In the lab, MgFe2O4 (P4122) shows a volume of 9.98 Å³/atom (diffraction). inverse spinel magnesium ferrite (Imma) was studied in vdW-DF3-opt2, where its volume per atom equals 10.3 Å3/atom. When HfPt (Pm-3m) is measured, the volume is 16.85 Å³/atom (diffraction). Within DFT-r2SCAN, B33 HfPt (Cmcm) is found to have a volume per atom of 18.7 Å3/atom. β-LiAl (Fd-3m) was studied in RPBE, where its volume per atom equals 16.5 Å3/atom. Measurements on UN (Fm-3m) find a volume of 14.62 Å³/atom (diffraction). UN (Fm-3m) was studied in rev-vdW-DF2, where its volume per atom equals 14.2 Å3/atom. Measurements on Co3O4 (Fd-3m) find a volume of 9.43 Å³/atom (296 K, diffraction). Within vdW-DF-cx, cubic cobalt(II,III) oxide (Co3O4) (Fd-3m) is found to have a volume per atom of 9.2 Å3/atom. In experiments on CaCl2 (Pnnm), the volume is 28.09 Å³/atom (diffraction). hydrophilite (calcium chloride) was studied in optB86b-vdW, where its volume per atom equals 27.4 Å3/atom. In experiments on SmAlO3 (Pnma), the volume is 10.46 Å³/atom (diffraction). Within rVV10, samarium aluminate perovskite is found to have a volume per atom of 10.9 Å3/atom. As measured, ErPO4 (I41/amd) has a volume of 11.73 Å³/atom (diffraction). zircon-type erbium phosphate was studied in optB88-vdW, where its volume per atom equals 11.8 Å3/atom. As measured, Sb2Se3 (Pnma) has a volume of 27.09 Å³/atom (diffraction). Within DFT-PBEsol, orthorhombic antimony selenide is found to have a volume per atom of 26.6 Å3/atom. As measured, TiCl4 (P21/c) has a volume of 29.62 Å³/atom (150 K, diffraction). Within DFT (LDA), monoclinic titanium tetrachloride (TiCl4) (P21/c) is found to have a volume per atom of 25.9 Å3/atom. Experiment gives Y2Ti2O7 (Fd-3m) a volume of 11.70 Å³/atom (293 K, diffraction). Within r2SCAN0, pyrochlore yttrium dititanate is found to have a volume per atom of 11.5 Å3/atom. Measurements on Co1 Ga3 (P42/mnm) find a volume of 15.60 Å³/atom (diffraction). Within LAK, tetragonal Co1 Ga3 (P42/mnm) is found to have a volume per atom of 16.4 Å3/atom.